Calculations on monoclinic Li2CO3 with vdW-DF2 yield a heat of formation of -2.11 eV per atom. When Li2CO3 (C2/c) is measured, the formation enthalpy is -1215 kJ/mol (monoclinic, 298 K). Calculations on SrSeO4 (P21/c) with r2SCANh yield a heat of formation of -1.86 eV per atom. As measured, SrSeO4 (P21/c) has a formation enthalpy of -1152.7 kJ/mol (single crystal, 298.15 K, derived via ionic enthalpies, possible systematic error, solution calorimetry and solubility). With r2SCAN+D3, we obtain for K3B6O10Cl (R3m) a heat of formation of -2.58 eV per atom. With r2SCANh, we obtain for Cu2CdSiS4 (Pmn21) a heat of formation of -0.69 eV per atom. Calculations on chalcopyrite CuAlSe2 with revTPSS yield a heat of formation of -0.56 eV per atom. Calculations on orthorhombic PdS2 with r2SCAN meta-GGA yield a heat of formation of -0.34 eV per atom. Experiment gives it a formation enthalpy of -81 kJ/mol (298 K, thermochemical tables). With HSE06 hybrid DFT, we obtain for defect chalcopyrite CdGa2S4 a heat of formation of -0.81 eV per atom. With r2SCAN+D4, we obtain for NaOsO3 (sodium osmium oxide) (Pnma) a heat of formation of -1.46 eV per atom. With BLYP, we obtain for Ba3Ta2Se9 (P21/c) (remark: it relaxed far from the starting structure) a heat of formation of -1.36 eV per atom. With vdW-DF2, we obtain for PrScO3 (praseodymium scandium oxide) (Pnma) a heat of formation of -3.82 eV per atom. Calculations on chalcopyrite LiGaTe2 (I-42d) with BLYP yield a heat of formation of -0.73 eV per atom. With r2SCANh, we obtain for D023 ZrAl3 a heat of formation of -0.56 eV per atom. Experiment gives it a formation enthalpy of -196 kJ/mol (Knudsen effusion). Calculations on Pd2ZrGa (Fm-3m) with PBE+D3 yield a heat of formation of -0.75 eV per atom. Calculations on Zn3P2S8 (P-4n2) with vdW-DF-cx yield a heat of formation of -0.48 eV per atom. Calculations on full-Heusler Mn2VAl with r2SCAN+rVV10 yield a heat of formation of -0.36 eV per atom. Calculations on Na3Li(SO4)2·6H2O (R3c) with optB86b-vdW yield a heat of formation of -1.43 eV per atom. Calculations on pyrite-type OsSe2 with r2SCAN+rVV10 yield a heat of formation of -0.29 eV per atom. In the lab, OsSe2 (Pa-3) shows a formation enthalpy of -136 kJ/mol (powder, 298 K, torsion effusion decomposition pressures). Calculations on Sr2Nb2O7 (strontium niobium oxide) (Cmc21) with PBE+D3 yield a heat of formation of -2.98 eV per atom. With GGA-PBEsol, we obtain for BeAlSiO4(OH) (P21/c) a heat of formation of -2.64 eV per atom. Measurements on it find a formation enthalpy of -2533 kJ/mol (euclase, 298 K). With HSE06+D3, we obtain for ε-Cu3Sn (Cmcm) a heat of formation of -0.10 eV per atom. When Cu3Sn (ε) is measured, the formation enthalpy is -30 kJ/mol. Calculations on chalcopyrite TlCuSe2 with LAK yield a heat of formation of -0.28 eV per atom. Measurements on it find a formation enthalpy of -98 kJ/mol (at 298 K, by electromotive force measurements). Calculations on VMoO5 (vanadium molybdenum oxide) (P4/n) with r2SCAN meta-GGA yield a heat of formation of -2.32 eV per atom. Calculations on orthoferrite TmFeO3 with BLYP yield a heat of formation of -2.56 eV per atom. With r2SCAN meta-GGA, we obtain for tetragonal LaOCl (P4/nmm) a heat of formation of -3.51 eV per atom. Experimentally, it has a formation enthalpy of -1014 kJ/mol (powder, average of published experimental values).